First-principles data

Formula, Symmetry, System, Method, Remark, Result, experiment
Hg3S2Se, Cm, -, vdW-DF2, -, cell volume per atom 30.7 Å3/atom, -
Zr3Si3N8, Pm, -, MACE-MPA-0 (machine-learned potential), without LO-TO splitting, top zone-centre optical mode 757 cm^-1, -
Cu2InGaO4, C2/m, -, DFT (r2SCAN), without LO-TO splitting, top zone-centre optical mode 697 cm^-1, -
Rb2SnF6, P-3, -, HSE06@PBE, -, calculated VBM–CBM gap 7.48 eV, -
Zr2S2SeTe, P3m1, -, DFT (PBE), -, calculated VBM–CBM gap 0.00 eV, -
In2GaAlO6, Cm, -2% biaxial strain parallel to (001), DFT (r2SCAN), -, calculated smallest valence-to-conduction band gap at the same k-point 2.166 eV, -
LaScB2O6, R-3, +1.5% uniaxial strain along [11-20], DFT (PBEsol), -, "strain energy 1.198 meV per atom; uniaxial stress (+ tensile, − compressive) 2.346 GPa", -
Li2Ag3In3, Cm, "+3% biaxial strain in the (001) plane, other dimensions held", DFT (PBE), -, "strain energy 10.99 meV per atom; average in-plane normal stress (+ tensile, − compressive) 2.919 GPa", -
Li3CuO3, P42/mnm, +1.5% biaxial strain parallel to (001), B3LYP, -, calculated smallest valence-to-conduction band gap at the same k-point 3.217 eV, -
PbZrN2, P4/nmm, -, vdW-DF, -, calculated smallest valence-to-conduction band gap at the same k-point 0.861 eV, -
Ag, -, -, DFT-LDA, -, bulk modulus 137 GPa, bulk modulus 100.7 GPa (fcc)
Mo6AgS8, R-3, -, AM05, doubtful, density of states within about 0.4 eV of the Fermi energy 0.531 states/eV per atom, -
Cd2AsCl, P3m1, -, CHGNet 0.3.0 (machine-learned potential), -, cell volume per atom 31.3 Å3/atom, -
AgCu2Al, F-43m, at 3 gigapascals, WC, -, density of states within about 0.2 eV of the Fermi energy 0.257 states/eV per atom; Fermi-surface average of vF 12.69 10⁵ m/s, -
AlB3N4, P-6m2, -, rev-vdW-DF2, -, E_form -0.68 eV/atom, -
ZrSi2O6, C222, at 4 gigapascals, DFT (PBE), doubtful, calculated VBM–CBM gap 5.14 eV, -
LaAl2NbO7, Cmcm, -, DFT (PBE), -, calculated smallest valence-to-conduction band gap at the same k-point 3.410 eV, -
Ni, I4/mmm, at 2 gigapascals, DFT (r2SCAN), -, magnetic moment 0.63 μ_B/atom, "Ni (fcc, Fm-3m) at ambient pressure: saturation moment per atom 0.606 μB (0 K)"
Zn3SSeTe, Imm2, -, PET-OMAD-S (machine-learned potential), -, bulk modulus 60 GPa, -
AuCo2BiO4, C2/m, -1% biaxial strain parallel to (001), DFT (PBEsol), -, maximum first-shell Bi–neighbour separation r_max 2.322 angstrom; (001) out-of-plane strain 0.818 %, -
HfSn2SiO8, Cmmm, +3% biaxial strain in the (001) plane, revPBE, -, calculated VBM–CBM gap 2.01 eV, -
CdPbAs2, Aem2, -, PET-OMAD-S (machine-learned potential), -, shear modulus (VRH average) 16.70 GPa; Young's modulus E in the Hill approximation 44.58 GPa; ν (Hill average) 0.335; vL (polycrystal) 3.192 km s⁻¹; isotropic aggregate VS 1.591 km s⁻¹; Debye temperature derived from elastic moduli 171.9 K, -
Ge4S7Se, R3m, -, PET-OMAD-S (machine-learned potential), -, shear modulus (VRH average) 36.53 GPa; Young's modulus E in the Hill approximation 89.89 GPa; C11 110.0 GPa; C12 30.62 GPa; C13 24.31 GPa; C33 121.5 GPa, -
MoAg, Pmma, -, DFT (PBEsol), -, calculated VBM–CBM gap 0.00 eV, -
WPt, Pmma, -, DFT (r2SCAN), -, density of states within about 0.2 eV of the Fermi energy 0.574 states/eV per atom; Fermi-surface average of vF 4.412 10⁵ m/s, -
VGe3, Pm-3n, "ε = +2.4% along [111], all other strain components zero", DFT (PBEsol), -, "density of states within about 0.2 eV of the Fermi energy 0.584 states/eV per atom; degree of spin polarisation around EF -31.47 %; max. atomic spin moment ms 1.456 μB; strain energy 2.388 meV per atom; uniaxial stress (+ tensile, − compressive) 2.342 GPa", -
WPtS2Se2, P3m1, -, rev-vdW-DF2, -, theoretical density 8.221 g/cm³; mean NN distance 2.459 angstrom; a 3.472 angstrom; c lattice constant 11.63 angstrom; avg. NN distance at the W site (6 neighbors) 2.519 angstrom, -
Ga3AlN4, P3m1, +3.6% shear strain between [0001] and [1-100], PBE0@PBE, -, calculated smallest valence-to-conduction band gap at the same k-point 4.093 eV, "Ga3AlN4 (alloy, P63mc): band gap 3.95 eV (film, 106 nm, 300 K, spectroscopic ellipsometry)"
BaTiO2S, Pm, -0.8% uniaxial strain along [010], GW (G0W0@PBEsol), -, calculated VBM–CBM gap 3.44 eV, -
MnIr3, Cmcm, -2% biaxial strain in the (001) plane, DFT (PBEsol), -, "density of states within about 0.4 eV of the Fermi energy 0.961 states/eV per atom; max. atomic spin moment ms 1.849 μB; strain energy 24.42 meV per atom; average in-plane normal stress (+ tensile, − compressive) -15.01 GPa", -
LuYAl2O6, P4/mmm, at 3 GPa, DFT (PBEsol), -, a 3.658 angstrom; c lattice constant 7.315 angstrom; theoretical density 7.021 g/cm³; mean NN distance 1.979 angstrom; shortest O–X distance (X in the first shell) 1.823 angstrom; maximum first-shell O–neighbour separation r_max 1.835 angstrom, -
La2ScAlO6, P4/mmm, at 4 gigapascals, DFT (PBEsol), doubtful, mh* (harmonic average over directions) 0.908 m0, -